compound  symmetry  system  lab value  method  remark  result
MnFeGaAs  P2₁, No. 4  (001) facet, 9.4 Å thick layer  -  DFT (PBEsol)  doubtful  net magnetization 0.75 Bohr magnetons per atom
Si₅C₃Ge₂  Cm, No. 8  -  -  DFT (r2SCAN)  -  density of electronic states g(E) within roughly 0.4 eV on either side of the Fermi level 0.103 states/eV per atom
Zr10Al6O  P-31m  neutral Zr vacancy (site 3 of 3), 34-atom cell, from the pure elements  -  MACE-MPA-0 (machine-learned potential)  -  energy of formation 2.34 eV
In₃Al₂GaS₂Se₄  Cm, No. 8  -  -  SevenNet-l3i5+D3(BJ) (machine-learned potential)  -  heat of formation -0.58 eV per atom
PdAuSn₈  C222, No. 21  -  -  MACE-MPA-0 (machine-learned potential)  -  bulk modulus 52 GPa
zinc-blende SiGe  F-43m  (110) surface, 9.9 Å film, hydrogen-capped  -  DFT (PBE)  -  CBM depth below vacuum 3.44 eV
MoCoSi  Pnma  -  -  DFT (PBE)  -  unit-cell parameter a 6.043 Å; unit-cell parameter b 3.625 Å; c-axis length 6.917 Å; density ρ 8.019 g/cc; ⟨dNN⟩ 2.354 Å; shortest nearest-neighbor distance 2.264 Å
Ge₂Si₃C₃Sn₂  P3m1, No. 156  neutral Si antisite on the Ge site (Si_Ge) (3-fold site), relative to the pure elements, supercell of 30 atoms  -  SevenNet-0 (machine-learned potential)  -  energy of formation 0.04 eV
hcp elemental rhodium  P6₃/mmc, No. 194  (0001) facet, 4.4 Å thick layer  -  DFT (PBE)  -  specific surface energy 1.92 J/m2
NbZr₃O₈  Pmm2, No. 25  neutral O vacancy defect (v_O) (site 3 of 6), relative to the pure elements, supercell of 24 atoms  -  DFT (PBE)  -  energy of formation 5.00 eV
Cd2AsPSe6  R3  sheet, 2 layers  -  rVV10  doubtful  CBM depth below vacuum 5.10 eV
B1 rubidium hydride  -  -  band gap = 4.91 eV (powder, optical transmission)  HSE06@PBE  -  calculated bandgap energy 3.86 eV
ordered W₀.₅Mo₀.₅SSe  Pm, No. 6  -  -  GFN1-xTB (tight binding)  doubtful: it relaxed to a cell whose proportions differ from the given one's by over 8%  hole effective mass (harmonic mean over directions) 0.853 m₀; VRH shear modulus G 35.93 GPa; modulus of elasticity (Hill average) 88.60 GPa; Hill-averaged Poisson ratio 0.233
rock-salt HfN  Fm-3m  -  shear modulus = 141 GPa (isotropic average), Young's modulus = 420 GPa (ceramic, 298 K, 5% porosity), C11 = 679 GPa (295 K, neutron scattering), C12 = 119 GPa (rock salt), C44 = 150 GPa (295 K, neutron scattering)  WC  -  density of electronic states g(E) within roughly 0.4 eV on either side of the Fermi level 0.299 states/eV per atom; VRH shear modulus G 167.2 GPa; modulus of elasticity (Hill average) 419.7 GPa; C11 619.2 GPa; C12 119.4 GPa; C44 127.0 GPa
Mg₆SeTe₅  Cm, No. 8  -  -  MACE-MPA-0+D3(BJ) (machine-learned potential)  -  VRH shear modulus G 12.35 GPa; modulus of elasticity (Hill average) 33.70 GPa; frequency of the highest optical mode at Γ in the computed cell 280.1 cm⁻¹
Li₂AuSn  F4̄3m, No. 216  -  volume = 16.68 Å³/atom (diffraction)  PET-OMat-S (machine-learned potential)  -  cell volume per atom 17.4 Å³ per atom
gallium monoselenide  P6̄m2, No. 187  freestanding sheet, 3-layer  bulk GaSe (ε, P-6m2): smallest direct gap = 2.03 eV (single crystal, optical absorption)  PBE+D3(BJ)  -  calculated direct gap Eg,dir 1.268 eV
MoCrS₂Se₂  P3m1, No. 156  -  -  DFT-LDA  doubtful: it includes the strain energy of another functional's geometry  heat of formation -0.78 eV per atom
HfGe₃O₈  C2/m, No. 12  -  -  HSE06@PBE  -  calculated bandgap energy 4.06 eV
WTaTe₄  P6̄m2, No. 187  -  -  WC  -  density of electronic states g(E) within roughly 0.4 eV on either side of the Fermi level 0.440 states/eV per atom
alpha-germanium(II) telluride  -  (112̄0) facet, 16.9 Å thick layer  -  DFT (PBEsol)  -  VBM depth below vacuum 4.80 eV
Ga5AlAs6  C222  -  -  DFT (PBE)  -  heat of formation -0.37 eV per atom
Co4Cu  Immm  (001) surface, 6.1 Å film  -  PET-OMat-S (machine-learned potential)  -  specific surface energy 2.50 J/m2
HfTiO4  P21/m  -  HfTiO4 (orthorhombic alpha-PbO2 type, disordered, Pbcn): formation enthalpy = -2034 kJ/mol (powder, 298 K, oxide-melt solution calorimetry with tabulated oxide enthalpies)  MACE-MPA-0 (machine-learned potential)  -  heat of formation -3.40 eV per atom
Ti₄C₃N  R3̄m, No. 166  Cl dopant on a N site (Cl_N), 1-in-4 replacement  -  DFT-LDA  doubtful: it includes the strain energy of another functional's geometry  substitution energy E_sub 3.86 eV
beta-trigermanium tetranitride  -  (0001) facet, 4.6 Å thick layer  -  DFT (PBE)  -  VBM depth below vacuum 6.03 eV
ordered Hf₀.₅Zr₀.₂₅Ti₀.₂₅O₂  Pmm2, No. 25  neutral Zr antisite on the Hf site (Zr_Hf) (site 1 of 2), 24-atom simulation cell  -  DFT (PBEsol)  -  calculated maximum bandgap in the neighbourhood of the Fermi energy 3.328 eV; calculated E_LUMO − E_HOMO 3.328 eV
Pb₃SiSn₄  Cm, No. 8  -  -  DFT (PBEsol)  -  density of electronic states g(E) within roughly 0.4 eV on either side of the Fermi level 0.188 states/eV per atom; excess enthalpy over a mechanical mixture of Cm SiSn and Cm PbSn 51.17 meV/atom
Ga₂AlNP₂  P3m1, No. 156  (112̄0) facet, 7.3 Å thick layer  -  PBE+D3(BJ)  -  CBM depth below vacuum 4.12 eV
TiNiSi₂  -  thin (100)-oriented layer, slab thickness of about 8 Å, indexed in the ordered cell, Ti atoms nearest the surface replaced with Ta  -  DFT (PBEsol)  -  work function φ 4.52 eV
ordered SnSe₀.₅S₁.₅  P1, No. 1  -  -  PET-MAD-S 1.6 (machine-learned potential)  -  cell volume per atom 29.1 Å³ per atom
TiO2  Pnma  neutral O vacancy (3-fold site), 24-atom cell  TiO2 (TiO2(B)): band gap = 3.0 eV (n-type)  HSEsol  -  calculated maximum bandgap in the neighbourhood of the Fermi energy 3.134 eV; calculated E_LUMO − E_HOMO 1.136 eV